DFT results

Compound	Symmetry	Case	Method	Remark	Result	lab value
AgO<sub>4</sub>I	I-42m	(1 1 0) slab, 7.4 Å film	HSE06@PBE	-	calculated band gap 2.16 eV	bulk AgO4I (I41/a): band gap = 1.69 eV (direct)
K<sub>4</sub>ZnAsP	R3m	-	MACE-MPA-0 (machine-learned potential)	-	volume 35.7 Å³ per atom	-
ordered Sb<sub>2</sub>Se<sub>0.5</sub>Te<sub>2.5</sub>	C2/m	-	HSE06@PBE	-	calculated gap between filled and empty levels 0.000 eV	-
SnGeS2Se2	Pm	sheet, 1 layer	LDA	doubtful	ionization energy 6.22 eV	-
WMoS2Te2	Cm	-	vdW-DF-C09	-	volume 20.9 Å³ per atom	-
ordered Hf<sub>0.25</sub>Zr<sub>0.25</sub>Ti<sub>0.5</sub>O<sub>2</sub>	C222	-	GGA-PBE	doubtful: the cell and its end members may not have kept one structure	energy of mixing from ZrTiO4 and HfTiO4 in the I-4m2 structure 0.559 meV/atom	-
Ge3Si3N8	P-6	neutral Si vacancy, 28-atom cell, from the pure elements	PET-OMat-S (machine-learned potential)	-	formation energy 11.23 eV	-
RuNiSi<sub>2</sub>	P4/mmm	(1 1 0) slab, 6.2 Å film	r²SCAN	-	work function 4.78 eV	-
ordered Na<sub>0.5</sub>Li<sub>0.5</sub>Ga<sub>4</sub>	C2/m	neutral vacancy on the gallium sublattice (V<sub>Ga</sub>) (site 4 of 4), 30-atom cell, from the pure elements	GGA-PBEsol	-	formation energy 0.71 eV	-
Hf<sub>4</sub>CN<sub>3</sub>	Pm-3m	neutral vacancy on the hafnium sublattice (V<sub>Hf</sub>) (next to 6 N), 32-atom cell	GGA-PBE	-	mean outward shift of the defect site's first shell of neighbours 0.083 Å; largest shift of a host atom 0.083 Å	-
TaWSi<sub>4</sub>	Cmmm	neutral vacancy on the silicon sublattice (V<sub>Si</sub>) (next to 5 Si, 3 Ta and 2 W), 36-atom cell	GGA-PBEsol	-	density of states within about 0.4 eV of the Fermi level 0.339 states/eV per atom	-
FePtSi<sub>2</sub>	P2<sub>1</sub>	(0 0 1) slab, 14.0 Å film	GGA-PBEsol	doubtful	surface energy 1.90 J/m²	-
TiAl<sub>2</sub>GaO<sub>6</sub>	R3	-	optB88-vdW	-	magnetic moment 0.10 μB per atom	-
ordered In<sub>0.5</sub>Ga<sub>0.5</sub>S<sub>0.5</sub>Se<sub>0.5</sub>	R3m	lead substitutional on indium (Pb<sub>In</sub>), 1 in 7	PBE+D3	-	calculated widest gap near the Fermi level 0.354 eV; calculated gap between filled and empty levels 0.000 eV	-
Si<sub>2</sub>CGe	I-42d	(1 1 0) slab, 5.3 Å film	GGA-PBEsol	-	work function 4.72 eV	-
CoNiAl<sub>2</sub>	P4/mmm	-	GGA-PBE	-	density of states within about 0.2 eV of the Fermi level 0.570 states/eV per atom; mean Fermi velocity 3.784 10⁵ m/s	-
Bi2Te2Se	R-3m	sheet, 3 layers	LDA	-	cleavage energy 0.37 J/m²	-
1T-PtSe2	P-3m1	sheet, 2 layers	PBE+D3(BJ)	-	cleavage energy 0.70 J/m²	-
TiCrN<sub>2</sub>	P4/mmm	(1 1 0) slab, 6.2 Å film	GGA-PBEsol	-	work function 3.50 eV	-
CdZnS2	P3m1	neutral S vacancy (next to 3 Cd and 1 Zn), 36-atom cell	HSEsol	-	calculated widest gap near the Fermi level 2.801 eV; calculated gap between filled and empty levels 2.801 eV	-
yttrium tantalate (YTaO<sub>4</sub>)	I-4m2	(1 0 0) slab, 6.0 Å film	revPBE	-	calculated smallest direct gap 1.961 eV	bulk YTaO4 (C2/c): optical gap = 5.0 eV (single crystal, absorption edge from Tauc plots of polarized transmittance)
calcite (calcium carbonate)	-	-	SevenNet-0 (machine-learned potential)	-	volume 12.7 Å³ per atom	volume = 12.25 Å³/atom (297 K, diffraction)
titanium mononitride (TiN)	P6<sub>3</sub>/mmc	oxygen substitutional on nitrogen (O<sub>N</sub>), 1 in 18	GGA-PBEsol	-	density of states within about 0.4 eV of the Fermi level 0.382 states/eV per atom	-
CeRuPO	P4/nmm	(1 0 0) slab, 4.0 Å film	GGA-PBEsol	-	magnetic moment 0.10 μB per atom	-
ordered W<sub>0.5</sub>Mo<sub>0.5</sub>S<sub>2</sub>	C2/m	two-dimensional crystal, 1 layer	GGA-PBE	doubtful: it includes the strain energy of another functional's geometry	formation energy -0.91 eV per atom	-
LaBiAl<sub>2</sub>O<sub>6</sub>	I-42m	neutral vacancy on the aluminum sublattice (V<sub>Al</sub>), 40-atom cell	GGA-PBEsol	-	calculated widest gap near the Fermi level 2.775 eV; calculated gap between filled and empty levels 0.000 eV	-
Ti<sub>2</sub>Al<sub>5</sub>	R-3m	neutral aluminum-on-titanium antisite (Al<sub>Ti</sub>), 28-atom cell	GGA-PBEsol	-	density of states within about 0.4 eV of the Fermi level 0.617 states/eV per atom	-
ordered W<sub>0.5</sub>Mo<sub>0.5</sub>Se<sub>2</sub>	Pmma	two-dimensional crystal, 1 layer	LDA	doubtful: it includes the strain energy of another functional's geometry	formation energy -0.61 eV per atom	-
PtAgCuZn	Pmm2	(1 1 0) slab, 6.7 Å film	GGA-PBEsol	doubtful: the k-mesh, or the interpolation on it, may be too coarse	work function 4.97 eV	-
ordered PtS<sub>0.5</sub>Se<sub>0.5</sub>Te	P3m1	two-dimensional crystal, 2 layers	PBE+D3(BJ)	-	cleavage energy 0.86 J/m²	-
Cd<sub>2</sub>PCl	P3m1	(11-20) slab, 8.6 Å film	GGA-PBE	-	electron affinity 4.33 eV	-
ordered Ta<sub>0.5</sub>Nb<sub>0.5</sub>WSe<sub>4</sub>	Pmm2	neutral vacancy on the selenium sublattice (V<sub>Se</sub>) (site 4 of 4), 24-atom cell	rev-vdW-DF2	-	mean outward shift of the defect site's first shell of neighbours -0.066 Å; largest shift of a host atom 0.084 Å	-